Computed values

formula & space group & system & theory & remark & result & measured \\
\hline
nickel trialuminide & C2/m, No. 12 & - & vdW-DF-cx & - & electronic density of states near the Fermi level (within about 0.4 eV) 0.348 states/eV per atom & - \\
MoIrCuAl₆ (100) & I4mm, No. 107 & 6.0 Å film & DFT (PBE) & - & electronic density of states near the Fermi level (within about 0.2 eV) 0.552 states/eV per atom & - \\
MgHg₄Te₅ & I4̄m2, No. 119 & - & PET-MAD-S 1.6 (machine-learned potential) & - & V/N 35 A^3/atom & - \\
In5AlSb6 & P1 & - & DFT (PBE) & - & cell parameter a 4.636 angstrom; length of lattice vector b 8.063 angstrom; unit-cell parameter c 12.28 angstrom & - \\
Al2BAs3 & P3m1 & (11-20) surface, 5.7 Å film & HSE06@PBE & doubtful: the step to a band edge, which was taken from another method's bands, may not hold here & VBM depth below vacuum 5.0 eV & - \\
Ge₆Si (100) & C2/m, No. 12 & 16.3 Å film, hydrogen-capped & DFT (PBE) & - & calculated lowest direct bandgap 0.773 eV & - \\
B₂NP (112̄0) & R3m, No. 160 & 8.7 Å film & DFT (PBE) & - & calculated band gap 0.2 eV & - \\
titania & P3₁21, No. 152 & substitutional Nb impurity at the Ti site (NbTi), 1 in 9 & hybrid DFT (HSE06) & - & calculated largest eigenvalue gap in the neighborhood of the Fermi level 4.467 eV; calculated HOMO-LUMO energy gap ΔE_HL 0.269 eV; total spin magnetic moment of the cell 0.999 μ_B; maximum site-projected spin moment 0.373 μ_B & undoped TiO2 (anatase, I41/amd): band gap = 3.2 eV \\
ScSbSeTe₂ & Cm, No. 8 & two-dimensional structure, 2 layers & PBE+D3(BJ) & - & VBM depth below vacuum 4.7 eV & - \\
BN & - & sheet & DFT (PBEsol) & - & electron affinity 1.3 eV & - \\
ScNb (112̄0) & P6̄m2, No. 187 & 4.6 Å film & PBEsol+SOC & - & calculated band gap 0.0 eV & - \\
Si₃C₂Ge & P3m1, No. 156 & - & DFT (PBEsol) & - & electronic density of states near the Fermi level (within about 0.2 eV) 0.178 states/eV per atom; isotropic shear modulus μ (Hill approximation) 54.17 GPa; aggregate Young's modulus Y (VRH) 142.1 GPa; C11 214.2 GPa; C12 26.60 GPa; C13 89.59 GPa & - \\
Ga₃AlO₆ & R3, No. 146 & substitutional Pb impurity at the Al site (PbAl), 1 in 4 & PW91 & doubtful & total spin magnetic moment of the cell 0.926 μ_B & - \\
Co & - & (111) film, about 10 Å thick, with Pt for the outermost Co & DFT (PBEsol) & - & D(E_F) 0.881 states/eV per atom; spin polarisation in the vicinity of the Fermi level -65.54 %; maximum site-projected spin moment 1.752 μ_B & - \\
MgO & R-3m & neutral Mg vacancy, under -2.4% of biaxial strain in the (111) plane, 32-atom cell, Mg-rich & DFT (PBE) & - & energy of formation 8.1 eV & - \\
Cd₂ZnTe₃ & P3m1, No. 156 & substitutional Li impurity at the Zn site (LiZn), 1 in 4 & revPBE & doubtful & total spin magnetic moment of the cell 0.134 μ_B; maximum site-projected spin moment 0.008 μ_B & - \\